MnFe₂Ta₂O₈ (C2/c) was studied in r2SCAN meta-GGA, where its largest spin moment on one atom equals 4.550 μB.
Within PBE0, Mn₂P₂S₃Se₃ (Cm) (-1% biaxial strain in the (001) plane) is found to have a largest spin moment on one atom of 4.435 μB. In experiments on unstrained MnPS1.5Se1.5 (alloy, layered rhombohedral, MnPSe3 type, R-3), the ordered moment is 4.37 μB (for Mn, 15 K, neutron magnetic PDF).
PbFe₂SnO₆ (R3) was studied in TPSS, where its largest spin moment on one atom equals 3.776 μB.
Ba₂TiVO₆ (C2/c) was studied in PBE+U, where its largest spin moment on one atom equals 1.010 μB.
Within DFT (PBEsol), FeRhNi₂ (R3̄m) (remark: doubtful) is found to have a largest spin moment on one atom of 2.587 μB.
Within r2SCAN meta-GGA, manganese pyrophosphate (Mn₂P₂O₇) (C2/m) (started as C2/m) is found to have a largest spin moment on one atom of 4.566 μB.
Within r2SCAN meta-GGA, V₂Sb₂Fe₂O₉ (P2₁/c) is found to have a largest spin moment on one atom of 4.070 μB.
Within DFT (PBE), Ba₂CuCrF₈ (Fmmm) (-1.5% biaxial strain in the (100) plane) is found to have a largest spin moment on one atom of 3.466 μB, an energy relative to the unstrained cell of 2.674 meV/atom and a mean in-plane stress, positive in tension of -1.401 GPa.